Computed values

[MACE-MPA-0 (machine-learned potential)] Sr2ZrOsO6 (P4/mmm, tetragonal) (remark: without LO-TO splitting): top optical phonon = 729 cm-1
[SevenNet-0 (machine-learned potential)] LaTaO4 (Pmn21, orthorhombic) (remark: without LO-TO splitting): top optical phonon = 907 cm-1; vs measured: LaTaO4 (P21/c): highest zone-centre phonon 832 cm⁻¹ (polycrystal, 97.5% dense, infrared reflectivity fit)
[PET-OMat-S (machine-learned potential)] Fe3GaN (Pm-3m, cubic) (remark: without LO-TO splitting): top optical phonon = 582 cm-1
[PET-OMAD-S (machine-learned potential)] Ag2CuClBr2 (P3m1, trigonal) (remark: without LO-TO splitting): top optical phonon = 182 cm-1
[DFT-PBEsol] CsGeI2Br (P4/mmm, tetragonal) (remark: without LO-TO splitting): top optical phonon = 48 cm-1
[DFT-PBEsol] Ta3VO10 (Amm2, orthorhombic), +4.5% shear deformation between [001] and [100] (remark: without LO-TO splitting): top optical phonon = 1014 cm-1
[MACE-MPA-0 (machine-learned potential)] Y2STe2 (P-6m2, hexagonal) (remark: without LO-TO splitting): top optical phonon = 309 cm-1
[vdW-DF2] RbKCa2F6 (Fm-3m) (remark: without LO-TO splitting): top optical phonon = 470 cm-1